DFT results

| formula | symmetry | system | functional | remark | result | experimental value |
|---|---|---|---|---|---|---|
| RbLiHgF6 | P312 | (11-20) surface, 10.8 Å film | HSE12s+SOC | - | computed minimum direct band gap 0.836 eV | - |
| (010)-oriented LaSbP<sub>2</sub> surface | Cm, No. 8 | d<sub>slab</sub> = 4.0 Å | HSE | doubtful: the cells may differ in a second way, such as a distortion that only some of them made, so their differences needn't come from the stated change | computed minimum direct band gap 0.983 eV | - |
| (10-10)-oriented MgSc<sub>2</sub>SnO<sub>6</sub> surface | P-3m1, No. 164 | d<sub>slab</sub> = 8.7 Å | HSE | - | computed minimum direct band gap 2.987 eV | - |
| (100)-oriented orthorhombic antiperovskite Ba<sub>3</sub>GeO surface | - | d<sub>slab</sub> = 15.1 Å | HSE | - | computed minimum direct band gap 0.253 eV | Ba3GeO (Pnma): optical gap 0.58 eV (at an unstated temperature, by diffuse reflectance, on a polycrystal) |
| HfTiPt2Se8 | C2 | - | HISS | - | computed minimum direct band gap 1.444 eV | - |
| In2Al3P3As2 | Imm2 | (100) surface, 8.1 Å film | EV93 | - | computed minimum direct band gap 1.885 eV | - |
| K2PbSn2Se4 | C2/m | (010) surface, 6.2 Å film | HISS+SOC | - | computed minimum direct band gap 1.532 eV | - |
| (010)-oriented ordered In<sub>0.5</sub>Ga<sub>0.5</sub>P<sub>0.75</sub>As<sub>0.25</sub> surface | Cm, No. 8 | d<sub>slab</sub> = 8.1 Å | HSE | - | computed minimum direct band gap 2.335 eV | - |
| Bi2AsS2 | C2/m | - | HSE | - | computed minimum direct band gap 0.780 eV | - |
| lithium azide (LiN<sub>3</sub>) | - | (010)-oriented surface, d<sub>slab</sub> = 6.6 Å | r²SCAN+rVV10 | - | computed minimum direct band gap 4.453 eV | - |
| (100)-oriented NaAlI<sub>4</sub> surface | I-4, No. 82 | d<sub>slab</sub> = 10.7 Å | HISS+SOC | - | computed minimum direct band gap 5.143 eV | - |
| ordered SnPtS<sub>0.5</sub>Se<sub>3.5</sub> | Cm, No. 8 | ultrathin sheet, N = 2 layers | LDA | - | computed minimum direct band gap 0.995 eV | - |
| CaAg<sub>2</sub>SnS<sub>4</sub> | I-42m, No. 121 | - | sX-LDA | - | computed minimum direct band gap 1.912 eV | - |
| Ca2W2N5 | C2/m | (110) surface, 14.0 Å film | optB88-vdW | doubtful: the gap is so narrow that the bands may be crossed or inverted | computed minimum direct band gap 0.386 eV | - |
| SrNiTeO6 | P312 | (11-20) surface, 10.0 Å film | HISS | doubtful: the cells may be in different spin or electronic states, so their differences needn't come from the stated change | computed minimum direct band gap 2.875 eV | - |
| (100)-oriented TiCo<sub>2</sub>NiSi<sub>2</sub> surface | Pmn2<sub>1</sub>, No. 31 | d<sub>slab</sub> = 3.6 Å | HSE | - | computed minimum direct band gap 0.406 eV | - |
| (11-20)-oriented Sr<sub>2</sub>Ag<sub>2</sub>PBi surface | P3m1, No. 156 | d<sub>slab</sub> = 9.3 Å | HSE | - | computed minimum direct band gap 1.121 eV | - |
| (100)-oriented Cs<sub>2</sub>MgSnTe<sub>4</sub> surface | I-42m, No. 121 | d<sub>slab</sub> = 9.0 Å | GGA-PBEsol | - | computed minimum direct band gap 1.549 eV | - |
| Pb<sub>5</sub>S<sub>2</sub>I<sub>6</sub> | C2/m, No. 12 | ultrathin sheet, N = 3 layers | HSE | - | computed minimum direct band gap 2.518 eV; m<sub>h</sub>* (harmonic average over directions) 1.033 m_e | bulk Pb5S2I6 (C2/m): optical gap 2.0 eV (approximate value, reflection spectra) |
| (010)-oriented HgSnS surface | P2<sub>1</sub>/m, No. 11 | d<sub>slab</sub> = 11.9 Å | GGA-PBEsol | doubtful: the gap is so narrow that the bands may be crossed or inverted | computed minimum direct band gap 0.431 eV | - |
| Li<sub>2</sub>Ba<sub>2</sub>ThS<sub>5</sub> | C2/m, No. 12 | - | OFR2 | - | computed minimum direct band gap 2.284 eV | - |
| YAgSSe | R-3m | (10-11) surface, 11.2 Å film | GGA-PBEsol | - | computed minimum direct band gap 1.421 eV | - |
| γ′-GaSe | - | ultrathin sheet, N = 3 layers | HSE06+D3 | - | computed minimum direct band gap 2.175 eV | bulk GaSe (2H epsilon layered hexagonal, P-6m2): smallest direct gap 2.02 eV (300 K, optical absorption) |
| MgMoO4 | C2/c | sheet, 2 layers | HSE06+D3 | - | computed minimum direct band gap 4.770 eV | bulk MgMoO4 (C2/m): band gap 4.97 eV (single crystal, optical absorption edge) |
| SrSbS2I | P21/m | (010) surface, 10.5 Å film | HISS | - | computed minimum direct band gap 3.046 eV | - |
| InGaP2 | Pmc21 | - | r²SCAN | - | computed minimum direct band gap 1.418 eV | InGaP2 (alloy, F-43m): band gap 1.9 eV (295 K) |
| AcAt<sub>3</sub> | - | (0001)-cut slab, roughly 12 angstroms thick | optB86b-vdW | - | computed minimum direct band gap 2.354 eV | - |
| (010)-oriented ordered Mg<sub>0.5</sub>Cd<sub>0.25</sub>Hg<sub>0.25</sub>Se surface | Cm, No. 8 | d<sub>slab</sub> = 10.7 Å | HISS+SOC | - | computed minimum direct band gap 2.724 eV | - |
| Li2ThBr6 | P-31m | nanosheet, thickness 1 layer | HSE06+D3(BJ) | - | computed minimum direct band gap 5.600 eV | - |
| InGaS<sub>2</sub>Se | Cmc2<sub>1</sub>, No. 36 | ultrathin sheet, number of layers: 1 | LDA | - | computed minimum direct band gap 1.974 eV | - |
| Cs<sub>2</sub>PoAt<sub>6</sub> | Fm-3m, No. 225 | - | HISS | - | computed minimum direct band gap 2.139 eV | - |
| (010)-oriented Ga<sub>2</sub>Ge<sub>2</sub>O<sub>7</sub> surface | C2/m, No. 12 | d<sub>slab</sub> = 4.3 Å | HSE | - | computed minimum direct band gap 3.781 eV | - |